CrFeSe$_2$ (P$\bar{4}$m2, #115); rVV10 (remark: not the ground state); crystallographic density D$_x$: 5.687 g/cm3; mean NN distance: 2.413 Å; unit-cell edge length a: 3.633 Å; unit-cell parameter c: 5.879 Å; ⟨d⟩ from the Cr site to its 8 NNs: 2.491 Å
In$_2$O (diindium monoxide) (P6$_3$mc, #186), lattice fixed to that of Sc$_2$O; DFT (r2SCAN) (remark: without LO-TO splitting); highest phonon wavenumber at q = 0 (without LO–TO splitting): 242 cm⁻¹
AlB$_2$ (aluminium diboride) (P6/mmm, #191); DFT (r2SCAN); cell volume per atom: 8 A^3/atom
CdHg$_2$S$_3$ (Cmc2$_1$, #36); HSEsol; theoretical band-gap energy: 0.9 eV
alpha-anhydrous cadmium sulfate (Pmn2$_1$, #31), at 4 GPa; DFT-PBEsol; shear modulus (VRH average): 31.52 GPa; isotropic Young's modulus in the Voigt–Reuss–Hill (VRH) scheme: 85.06 GPa; Hill-averaged Poisson ratio: 0.349; isotropic aggregate V$_P$: 5.235 km s⁻¹; transverse sound velocity v$_t$ of the polycrystalline aggregate: 2.521 km s⁻¹
TaTiCN (R3m, #160); hybrid DFT (HSE06); theoretical band-gap energy: 0.0 eV
Cu$_2$Si (Fm$\bar{3}$m, #225), lattice fixed to that of Cu$_2$Ge; SCAN; N(E) within ~0.2 eV of E$_F$: 0.372 states/eV per atom; average Fermi velocity: 10.75 10⁵ m/s
Ti$_2$AlSn (I$\bar{4}$m2, #119); DFT-PBEsol; K$_0$: 118 GPa
PdIn (Pm-3m), +1.5% uniaxial strain along [111]; SOGGA; N(E) within ~0.2 eV of E$_F$: 0.336 states/eV per atom; average Fermi velocity: 10.26 10⁵ m/s; total energy per atom referenced to zero strain: 1.651 meV per atom; uniaxial normal stress (compression negative): 2.363 GPa
Pd7Zn (Fm-3m); GFN1-xTB (tight binding); lowest zone-center optical phonon frequency (negative if imaginary): 56.53 cm⁻¹
EuAgSeF (P4/nmm, #129), +3% [110] uniaxial strain; DFT-PBEsol; cell volume per atom: 19 A^3/atom [observed: unstrained EuAgSeF (P4/nmm): volume = 19.89 Å³/atom (293 K, diffraction)]
TiZrSSe$_3$ (P3m1, #156); DFT (LDA); N(E) within ~0.2 eV of E$_F$: 0.449 states/eV per atom